At the optB88-vdW level, SnGeBi2Te5 (R3m) shows a volume per atom of 35.2 Å3/atom.
According to optB88-vdW, Al2NP (P3m1) (under biaxial strain of -3% in the (0001) plane) has a volume per atom of 14.6 Å3/atom.
According to PET-OMAD-S (machine-learned potential), CSi7 (Pmm2) has a volume per atom of 17.1 Å3/atom.
According to MACE-MPA-0 (machine-learned potential), Sr3BAsO3 (P6_3/mmc) has a volume per atom of 19.7 Å3/atom.
According to DFT-LDA, D019 V3Sn (P63/mmc) (at 2 GPa) has a volume per atom of 14.5 Å3/atom. When V3Sn (P63/mmc) at ambient pressure is measured, the volume is 15.99 Å³/atom (diffraction).
According to PET-OMAD-S (machine-learned potential), Ti4MoAl3 (Cm) (under biaxial strain of -2% in the (100) plane) has a volume per atom of 15.4 Å3/atom.
At the PET-MAD-S 1.6+D3(BJ) (machine-learned potential) level, Hg3AsSe4I (P6_3mc) (pressure: 4.5 GPa) shows a volume per atom of 25.4 Å3/atom.
At the DFT (r2SCAN) level, ScSi2NbO8 (I-4m2) (under biaxial strain of -2.4% in the (110) plane) shows a volume per atom of 10.2 Å3/atom.
According to EAM (force field), hexagonal close-packed Ni has a volume per atom of 10.9 Å3/atom. When Ni (Fm-3m) is measured, the volume is 10.94 Å³/atom (diffraction).
At the revPBE level, Ni2CoSn (F-43m) (remark: not the ground state) shows a volume per atom of 13.4 Å3/atom.
At the PET-OMat-S (machine-learned potential) level, ordered In0.25Al0.75N (P3m1) (pressure: 4 GPa) shows a volume per atom of 11.6 Å3/atom.
At the CHGNet 0.3.0+D3(BJ) (machine-learned potential) level, InAlN2 (P3m1) shows a volume per atom of 13.0 Å3/atom.
At the DFT (PBE) level, Pb2TiMoO6 (Fm-3m) shows a volume per atom of 12.8 Å3/atom.
According to PET-OMAD-S (machine-learned potential), IrRh (P4/mmm) has a volume per atom of 13.8 Å3/atom.
According to DFT-LDA, MoAg (Cmmm) (-1% uniaxial deformation along [001]) has a volume per atom of 15.4 Å3/atom.
According to DFT (PBE), MgSnN2 (R3m) has a volume per atom of 14.5 Å3/atom.
According to rev-vdW-DF2, Ge4STe3 (Pm) has a volume per atom of 26.4 Å3/atom.
According to PET-OMAD-S (machine-learned potential), CsCl-type TlY (Pm-3m) has a volume per atom of 26.0 Å3/atom. Experimentally, TlY (Pm-3m) has a volume of 26.39 Å³/atom (diffraction).
At the DFT (PBEsol) level, NbMo3N4 (P-6m2) shows a volume per atom of 10.0 Å3/atom.
According to DFT-LDA, KRbFBr (Pmmm) (at 1 GPa) has a volume per atom of 23.8 Å3/atom.
At the DFT (PBEsol) level, GaAlN2 (P3m1) shows a volume per atom of 10.9 Å3/atom.
At the WC level, CdTe (under biaxial strain of -1.2% in the (001) plane) shows a volume per atom of 33.6 Å3/atom. In experiments on unstrained CdTe (F-43m), the volume is 34.01 Å³/atom (diffraction).
According to DFT (PBEsol), TaSiCSn (P3m1) (pressure: 10 GPa) has a volume per atom of 15.4 Å3/atom.
At the DFT (PBEsol) level, TiSiC2 (P3m1) shows a volume per atom of 11.5 Å3/atom.